Simulation summary

Compound  Space group  System  Functional  Result  expt.
trigonal Ga2SbB3N6  P3m1  -  PW91  density of states within about 0.4 eV of the Fermi level 0.141 states/eV per atom  -
monoclinic magnesium zinc oxide MgZn2O3  Cm  -  GGA-PBEsol  volume 11.9 Å³ per atom  -
akimotoite (magnesium metasilicate)  R-3  biaxial ε_∥ = -2%, (0001) plane  GW (G0W0 from PBEsol)  calculated smallest direct gap 8.882 eV  unstrained MgSiO3 (enstatite, Pbca): band gap 8.8 eV (300 K, normal-incidence specular reflectance)
monoclinic ordered Zr0.25Ti0.75GeSi  C2  ε_[001] = +1%, uniaxial  GGA-PBE  density of states within about 0.4 eV of the Fermi level 0.380 states/eV per atom; energy relative to the unstrained cell 1.478 meV/atom; uniaxial stress, positive in tension 2.778 GPa  -
anti-NiAs-type niobium(III) nitride  -  pressure: 5 GPa  vdW-DF-cx  volume 10.4 Å³ per atom  NbN (P63/mmc) at ambient pressure: volume 10.55 Å³/atom (diffraction)
hexagonal zirconium manganese telluride Zr6MnTe2  P-62m  biaxial ε_∥ = -3%, (10-10) plane  GGA-PBE  volume 20.7 Å³ per atom  -
orthorhombic lead indium tantalate (Pb2InTaO6)  Pmm2  -  rev-vdW-DF2  energy of formation -2.01 eV per atom  -
tetragonal calcium zinc nitride Ca2ZnN2  I4/mmm  ε_[110] = +2.4%, uniaxial  GGA-PBEsol  calculated smallest direct gap 0.979 eV  unstrained Ca2ZnN2 (crystalline Ca2ZnN2, I4/mmm): smallest direct gap 1.9 eV (powder)
orthorhombic ordered Ge0.5Si0.5O2  Cmmm  ε_[001] = +1%, uniaxial  GGA-PBEsol  longest distance from O to its first shell of neighbours 1.921 Å; mean transverse strain -0.321 %  -
triclinic ordered In0.25Al0.5Ga0.25As0.75Sb0.25  P1  -  HSE06 hybrid DFT  calculated smallest direct gap 1.185 eV  -
Sm-123 (Sm-123)  -  ε_biax = -3% in the (001) plane, all other strains zero  GGA-PBEsol  density of states within about 0.4 eV of the Fermi level 0.586 states/eV per atom; spin polarisation near the Fermi level 58.60 %; largest spin moment on one atom 4.853 μB; energy relative to the unstrained cell 29.63 meV/atom; mean in-plane stress, positive in tension -13.15 GPa  -
orthorhombic Ag-Cu-Sn compound Ag3Cu3Sn2  Pmm2  biaxial ε_∥ = +1.5%, (001) plane  GGA-PBEsol  calculated band gap 0.00 eV  -
orthorhombic ordered Cu3Sn0.5Ge0.5  Pmm2  -  PET-OMAD-S (machine-learned potential)  energy of formation -0.02 eV per atom  -
Ti2InC  P63/mmc  at 6 GPa  CHGNet 0.3.0 (machine-learned potential)  lowest optical phonon at the zone centre (negative if imaginary) 49.92 cm⁻¹  -
rhombohedral PbB2GeO6  R-3  -  HSE06@PBE  calculated smallest direct gap 5.760 eV  -
ordered Sb2Se1.5Te1.25S0.25  -  two-dimensional (2D) nanosheet  HSE06@PBE  calculated smallest direct gap 1.026 eV  -